{"formula": "CdO", "sg": "P63mc", "xc": "N12-SX", "volume [Å³/atom]": 17, "measured": "CdO (Fm-3m): volume = 12.94 Å³/atom (diffraction)"}
{"formula": "GaAl4N5", "sg": "Immm", "case": "at 3 GPa", "xc": "DFT-PBEsol", "remark": "without LO-TO splitting", "top zone-centre optical mode [1/cm]": 780}
{"formula": "Nb2W2CN", "sg": "P3m1", "xc": "DFT-PBEsol", "single-crystal elastic constant C33 [GPa]": 483.8, "single-crystal elastic constant C44 [GPa]": 131.6, "polycrystalline Poisson's ratio ν (Hill average)": 0.286, "longitudinal wave speed cL in a polycrystal [km/s]": 6.156, "aggregate shear-wave velocity VS [km/s]": 3.367, "Debye temperature derived from elastic moduli [K]": 476.5}
{"formula": "Zr2Cu3Si", "sg": "R-3m", "case": "on the lattice of Zr2Rh3Si", "xc": "DFT-HSE06", "average DOS within approximately ±0.2 eV of the Fermi level [states/eV per atom]": 0.384, "spin polarization ratio near the Fermi energy [%]": -10.06, "largest single-site spin moment (m_max) [Bohr magnetons]": 0.791}
{"formula": "CuSrN", "sg": "P42/mmc", "xc": "MACE-MPA-0 (machine-learned potential)", "VRH shear modulus G [GPa]": 36.52, "aggregate Young's modulus Y (VRH) [GPa]": 94.72, "single-crystal elastic constant C11 [GPa]": 176.2, "single-crystal elastic constant C12 [GPa]": 38.39, "single-crystal elastic constant C13 [GPa]": 41.83, "single-crystal elastic constant C33 [GPa]": 114.5}
{"formula": "PdP2", "sg": "C2/c", "case": "-2.4% uniaxial strain along [001]", "xc": "B3PW91", "calculated minimum direct band gap [eV]": 1.915}
{"formula": "Cu5TiSb", "sg": "P4/mmm", "xc": "PET-OMat-S (machine-learned potential)", "enthalpy of formation [eV per atom]": 0.1}
{"formula": "ordered Mg0.75Cd0.25Te", "sg": "P-43m", "xc": "r2SCAN-L", "mixing enthalpy with respect to F-43m CdTe and F-43m MgTe [meV/atom]": 0.806}
{"formula": "V2Ta2C3", "sg": "R3m", "xc": "DFT-PBEsol", "remark": "without LO-TO splitting", "top zone-centre optical mode [1/cm]": 693}
{"formula": "Ca2RbCsSb2", "sg": "P4mm", "xc": "DFT-PBEsol", "enthalpy of formation [eV per atom]": -0.8}
{"formula": "Sc8Se7S5", "sg": "C2", "xc": "DFT-PBEsol", "remark": "doubtful", "ε∞ (isotropic average)": 9.852, "long-wavelength index of refraction (isotropic average)": 3.139}
{"formula": "Al2GaInSb3As", "sg": "Cm", "xc": "MACE-MPA-0 (machine-learned potential)", "enthalpy of formation [eV per atom]": 0.0}